| compound | space group | system | lab value | functional | remark | result |
|---|---|---|---|---|---|---|
| TaWN2 | P-6m2 | (11-20) surface, 7.3 Å film | - | LDA | - | DOS near E_F (about ±0.2 eV) 0.464 states/eV per atom |
| TiZrSe2S2 | P3m1, No. 156 | - | - | r2SCAN+rVV10 | - | DOS near E_F (about ±0.4 eV) 0.175 states/eV per atom |
| Co2AgCu | Cm | (010) surface, 6.5 Å film | - | PBEsol | - | work function 4.50 eV |
| HgZr3 | Pm-3n, No. 223 | neutral Zr-on-Hg antisite defect, simulation box of 32 atoms | - | PBEsol | - | DOS near E_F (about ±0.4 eV) 0.983 states/eV per atom |
| In3GaN2As2 | Pm | - | - | PBE | - | D_calc 6.069 g cm⁻³; average distance from each atom to its closest neighbor 2.249 angstrom; unit-cell edge length a 6.134 angstrom; lattice parameter b 3.731 angstrom; c lattice constant 7.081 angstrom; ∠(a, c) of the conventional cell 91.62 degrees |
| Al8Sb3As3Bi2 | Fmm2 | - | - | PBE | - | ΔH_f -0.19 eV per atom |
| CuSr2O2I2 | - | sheet | - | PBEsol | - | work function 6.09 eV |
| tin monophosphide | P-3m1, No. 164 | - | - | MACE-MPA-0 (machine-learned potential) | doubtful: it relaxed to a cell whose proportions differ from the given one's by over 8% | average volume per atom 25.1 Å³ per atom |
| Hf3CN2 | C2/c | O substituting for N (site 1 of 2), 1 in 12 | - | PBE | - | DOS near E_F (about ±0.4 eV) 0.240 states/eV per atom |
| indium monosulfide | P6_3/mmc, No. 194 | - | InS (orthorhombic, Pnnm): smallest direct gap = 2.58 eV (single crystal, 10 K, optical absorption) | PBE0@PBE | doubtful: the k-mesh, or the interpolation on it, may be too coarse | calculated E_g (direct) 2.216 eV |
| Zn2MgO3 | Cm, No. 8 | - | Zn2MgO3 (alloy, P63mc): band gap = 3.99 eV (film, optical transmission) | HSE06@PBE | - | calculated largest energy gap near the Fermi level 3.254 eV; calculated HOMO-LUMO gap 3.254 eV |
| Pb2SSe | P3m1, No. 156 | (11-20) surface, 5.0 Å slab | - | PBE | - | E_vac − E_VBM 4.53 eV |